| compound | symmetry | case | method | volume per atom [Å3/atom] | experiment |
|---|---|---|---|---|---|
| Ba3HfSn2S9 | Cmmm, orthorhombic | - | PBEsol | 24.8 | - |
| VSi3 | Pm-3n, cubic | - | SevenNet-0 (machine-learned potential) | 13.5 | - |
| SrCu2O2 | I4_1/amd, tetragonal | - | MACE-MPA-0 (machine-learned potential) | 15.1 | - |
| Li3Te4TaO12 | P1, triclinic | - | PBE | 14.7 | - |
| calcium hydride bromide | P4/nmm, tetragonal | +1% biaxial strain in the (001) plane | PBE+D3(BJ) | 18.9 | unstrained CaHBr (P4/nmm): volume 19.62 Å³/atom (diffraction) |
| H4CaMgO4 | C2/m, monoclinic | - | LDA+U | 8.6 | - |
| ZrH4 | Cmcm, orthorhombic | - | LDA | 9.2 | - |
| Al5InN4As2 | Cm, monoclinic | +2.4% uniaxial strain along [001] | PBEsol | 14.5 | - |
| B20 NiSi | P213 | -3% uniaxial strain along [111] | MACE-MPA-0 (machine-learned potential) | 11.1 | unstrained NiSi (Pnma): volume 12.15 Å³/atom (diffraction) |
| Al2CuSn | P4mm | - | PBEsol | 17.3 | - |
| rock-salt silver monobromide | Fm-3m, cubic | - | SCAN | 24.1 | volume 24.07 Å³/atom (diffraction) |
| boron carbide (B13C2) | - | -1.5% biaxial strain in the (10-10) plane | PBE | 7.3 | - |
| HfW2Mo3C6 | P3m1, trigonal | - | r2SCAN | 10.8 | - |
| HfZr2TiO8 | I-42m, tetragonal | -1.5% uniaxial strain along [100] | r2SCAN | 10.9 | - |
| Hf3GeO8 | Immm, orthorhombic | - | PET-OMat-S (machine-learned potential) | 12.0 | - |
| Ru2PtNi | P-6m2 | - | vdW-DF2 | 14.9 | - |